DFT results

As measured, bulk ZrAl3 (tetragonal, I4/mmm) has a band gap of 0 eV (a metal, no gap). At the r²SCAN level, the (100) surface of D023 ZrAl3 in I4/mmm (4.0 Å film) shows a calculated band gap of 0.0 eV. According to evGW0@r2SCAN, SnAl$_2$IBr$_5$ in #1 (remark: doubtful: the step to a band edge, which was taken from another method's bands, may not hold here) has a calculated band gap of 4.2 eV. According to r²SCAN, Ag$_3$Pt in #166 has a calculated band gap of 0.0 eV. According to HSE06, the (110) surface of Ti5Pd in P4/mmm (6.1 Å film) has a calculated band gap of 0.0 eV. At the GGA-PBEsol level, a (10$\bar{1}$0)-oriented film of Bi$_2$InPd$_6$ (around 13 Å in thickness, indices relative to the ordered structure's axes, outermost Pd exchanged for Ni) shows a calculated band gap of 0.0 eV. At the HSE06 level, a (010)-oriented film of CoFeSi (around 7 angstroms thick, outermost cobalt swapped out for zirconium) shows a calculated band gap of 0.0 eV. According to HSE06, the (010) face of PdRh$_5$Mn$_6$ in #65 (film 6.4 angstroms in thickness) has a calculated band gap of 0.0 eV. In the lab, bulk PtCaAs (I41md) shows a band gap of 0 eV (a metal, no gap). At the SG4 level, the (11$\bar{2}$0) face of PtCaAs in #187 (film 6.3 angstroms in thickness) shows a calculated band gap of 0.0 eV. At the r2SCAN+D3(BJ) level, a sheet of MgS2C2O6F6 in R-3 (1 layer) shows a calculated band gap of 7.8 eV. At the HSE06 level, the (110) face of CoRh in #141 (film 5.1 angstroms in thickness) shows a calculated band gap of 0.0 eV. At the HISS+SOC level, ordered ZnS$_{0.2}$Se$_{0.4}$Te$_{0.4}$ in #119 shows a calculated band gap of 2.1 eV. According to MGGAC, PtPd2Au in C2/m has a calculated band gap of 0.0 eV. According to HSE06, the (001) face of PdLa$_2$As in #63 (film 6.5 angstroms in thickness) has a calculated band gap of 0.0 eV. At the HSE06 level, the (110) face of CdAg$_2$SiSe$_2$Te$_2$ in #42 (film 12.1 angstroms in thickness) (remark: doubtful: the cells may differ in a second way, such as a distortion that only some of them made, so their differences needn't come from the stated change) shows a calculated band gap of 1.7 eV. According to HSE06, the (100) surface of BaMnCoP2 in I-4m2 (3.8 Å film) has a calculated band gap of 0.0 eV. At the HSE06 level, the (101) face of RhLaAsF in #129 (film 3.6 angstroms in thickness) shows a calculated band gap of 0.5 eV. At the BEEF-vdW level, the (110) surface of ScZrRuCo in F-43m (11.2 Å film) shows a calculated band gap of 0.0 eV. According to MS1, ordered Mg$_{0.5}$Hg$_{0.5}$Se in #8 has a calculated band gap of 0.9 eV. According to r²SCAN, Ga$_3$Ni$_9$BC$_2$ in #164 has a calculated band gap of 0.0 eV. In experiments on Cd4NaP3 (R-3m), the band gap is 1.0 eV (nanostructure, diffuse reflectance). According to r²SCAN, the (11$\bar{2}$0) face of Cd$_4$NaP$_3$ in #166 (film 6.5 angstroms in thickness) has a calculated band gap of 0.3 eV. At the HSE06 level, the (010) surface of In5Cl3I2 in C2/m (9.5 Å film) shows a calculated band gap of 2.9 eV. At the AM05 level, LaRb$_3$Cl$_6$ in #12 shows a calculated band gap of 4.8 eV. At the HSEsol level, the (001) face of Cu$_4$Pd$_4$Pt in #139 (film 7.4 angstroms in thickness) shows a calculated band gap of 0.0 eV. At the rev-vdW-DF2 level, the (0001) face of SnGa$_2$Au$_2$ in #194 (film 19.1 angstroms in thickness) shows a calculated band gap of 0.0 eV. At the HSE06 level, the (110) face of ScLa$_4$Mg$_3$ in #123 (film 5.5 angstroms in thickness) shows a calculated band gap of 0.0 eV. According to PBEsol+D3(BJ), a (110)-oriented film of Bi$_3$SbS$_6$ (around 8 Å in thickness, indices relative to the ordered structure's axes, outermost S exchanged for Te) has a calculated band gap of 0.5 eV. At the r2SCAN+rVV10 level, the (110) surface of Lu2Zr2O7 in C2/m (16.3 Å film) shows a calculated band gap of 3.8 eV. According to HSE06, the (010) face of Al$_3$Cu$_2$CoZrHf$_2$ in #38 (film 5.6 angstroms in thickness) has a calculated band gap of 0.0 eV. At the LDA level, the (110) face of AlAu$_2$Ti in #123 (film 4.3 angstroms in thickness) shows a calculated band gap of 0.0 eV. According to HSE06, the (100) face of Ir$_2$Ti$_2$Ca in #139 (film 6.3 angstroms in thickness) has a calculated band gap of 0.0 eV. At the r²SCAN level, Ga$_3$TlS$_4$ in #97 shows a calculated band gap of 0.7 eV. At the HSE06 level, the (100) surface of Mg7InSn2 in I4/mmm (4.8 Å film) shows a calculated band gap of 0.0 eV.